DFT results

When a sheet of ZrMo2O8 (+3.2% uniaxial strain in its plane, at right angles to a shortest lattice vector) is calculated with r2SCAN (remark: doubtful), the harmonic mean of the directional hole effective masses is 6.329 m_0.
When Sr2InNbO6 (P4/mmm) is calculated with HSE03, the computed bandgap is 1.14 eV.
When InLiSe (P4/mmm, No. 123) is calculated with PBE, the atomic volume is 25.8 Å³/atom.
We ran PET-OMAD-S (machine-learned potential) on rutile SnO2 (at a pressure of 6 GPa) and found that its relative enthalpy ΔH vs. the P6222 polymorph is -820.5 meV per atom.
We ran PET-MAD-S 1.6 (machine-learned potential) on LaPd3Se4 (Pm-3n, No. 223) ((110) biaxial strain, ε = -1.5%) and found that its atomic volume is 21.8 Å³/atom.
When rhombohedral Bi2Te3 is calculated with PBEsol, the atomic volume is 32.4 Å³/atom. As measured, Bi2Te3 (R-3m) has a volume of 33.87 Å³/atom (diffraction).
We ran PET-OMAD-S (machine-learned potential) on Nb (Im-3m) (+1.5% biaxial strain in the (001) plane) and found that its atomic volume is 17.7 Å³/atom. When unstrained Nb (Im-3m) is measured, the volume is 17.98 Å³/atom (diffraction).
When Ge2STe (Pm) (+1.6% biaxial strain in the (001) plane) is calculated with PET-OMat-S (machine-learned potential) (remark: without LO-TO splitting), the maximum zone-center phonon frequency (no LO-TO splitting) is 262 cm^-1.
We ran r2SCAN on Na2LaLuS4 (C2/m, No. 12) and found that its harmonic mean of the directional hole effective masses is 0.701 m_0.
When CuCd3Zn2O6 (P3m1, No. 156) is calculated with MACE-MPA-0 (machine-learned potential), the B0 is 103 GPa.
We ran PBEsol on a two-dimensional crystal of WMo3S8 (+4.5% uniaxial strain along the shortest lattice vector) and found that its conduction band minimum below the vacuum level is 4.40 eV.
When In2GaPSb2 (I-4m2, No. 119) (uniaxial [001] strain of +1%) is calculated with PBE0, the computed lowest direct bandgap is 0.964 eV.
When W3Mo5N8 (P-6m2, No. 187) ((0001) biaxial strain, ε = -0.75%) is calculated with PBEsol, the atomic volume is 9.8 Å³/atom.
When MgCd3O4 (Pm-3m) is calculated with LDA (remark: doubtful: it includes the strain energy of another functional's geometry), the formation energy is -1.57 eV/atom.
We ran HSEsol on cubic perovskite PbSnO3 (Pm-3m) and found that its computed lowest direct bandgap is 3.567 eV. Experiment gives PbSnO3 (Fd-3m) a band gap of 2.8 eV (powder, UV-vis diffuse reflectance).
When Bi2OSBr2 (P-4m2, No. 115) is calculated with LDA, the conduction-band effective mass is 0.22 m_0.
When Al3P2As (Imm2, No. 44) is calculated with PET-OMAD-S (machine-learned potential) (remark: without LO-TO splitting), the maximum zone-center phonon frequency (no LO-TO splitting) is 428 cm^-1.
When NbP (P-6m2, No. 187) is calculated with PBEsol, the vt (polycrystal) is 4.246 km/s and the Debye temperature from elastic wave velocities is 562.2 K.
When NiBr2 (R-3m) (+0.8% biaxial strain in the (0001) plane) is calculated with vdW-DF-C09 (remark: doubtful: differences from other cells or methods may come from unequal k-meshes, smearings or other settings), the minimum optical phonon frequency ω_min at the Γ point (imaginary modes negative) is 109.0 cm^-1.
We ran LDA on HGaO2 (P213, No. 198) (remark: doubtful: it includes the strain energy of another functional's geometry) and found that its formation energy is -1.81 eV/atom. In experiments on HGaO2 (Pnma), the formation enthalpy is -705.1 kJ/mol (powder, from solubility measurements and heat-capacity entropy).
We ran PBEsol on Sr2ZnTeO6 (C2/m, No. 12) ((001) biaxial strain, ε = +0.75%) and found that its atomic volume is 12.7 Å³/atom.
When Sn4SiGe3 (Cm) (+3% biaxial strain in the (001) plane) is calculated with PW91, the atomic volume is 30.8 Å³/atom.
We ran PBE on MgZnO2 (R-3m, No. 166) (uniaxial [1-100] strain of +1%) and found that its energy relative to the unstrained structure is 0.866 meV per atom and its uniaxial stress (tension positive) is 2.583 GPa.
We ran PET-OMat-S (machine-learned potential) on TlSe-type TlS (at a pressure of 2 GPa) and found that its atomic volume is 25.8 Å³/atom. Experiment gives TlS (I4/mcm) at ambient pressure a volume of 25.76 Å³/atom (diffraction).
When Pb2CGe (P3m1, No. 156) is calculated with PBEsol, the ρ_calc is 8.492 g/cm^3, the average nearest-neighbor distance is 2.410 angstrom, the lattice parameter a is 4.029 angstrom, the unit cell dimension c is 6.943 angstrom and the average Pb-site bond length (first coordination sphere) is 2.380 angstrom.
We ran PBE+D3(BJ) on NbWS2Te2 (P3m1) (+1% uniaxial strain along [1-100]) and found that its atomic volume is 21.6 Å³/atom.
We ran optB88-vdW on TiV2 (Fd-3m, No. 227) (uniaxial [111] strain of -1.5%) and found that its electronic DOS in a window of about ±0.2 eV centered on the Fermi energy is 2.515 states/eV per atom.
When SnSi7C4Ge4 (P3m1, No. 156) (at a pressure of 5 GPa) is calculated with PBEsol (remark: doubtful: the cells may differ in a second way, such as a distortion that only some of them made, so their differences needn't come from the stated change), the atomic volume is 14.4 Å³/atom.
We ran PBE on InGaPSb (P3m1, No. 156) (ε_biax = +1% in the (0001) plane, all other strains zero) and found that its energy relative to the unstrained structure is 1.837 meV per atom and its mean in-plane normal stress in the tension-positive convention is 1.317 GPa.
We ran PBE on Ga2AlNAs2 (Imm2) and found that its ρ_calc is 4.924 g/cm^3, its average nearest-neighbor distance is 2.156 angstrom, its lattice parameter a is 3.721 angstrom, its lattice parameter b is 11.39 angstrom, its unit cell dimension c is 5.255 angstrom and its ⟨dNN⟩ (N site, 4-fold coordination) is 2.033 angstrom.
We ran PBEsol on PbCdS2 (R-3m, No. 166) and found that its formation energy is -0.55 eV/atom.
We ran r2SCAN+D3(BJ) on PbZnTe2 (P-4m2) and found that its computed bandgap is 0.41 eV.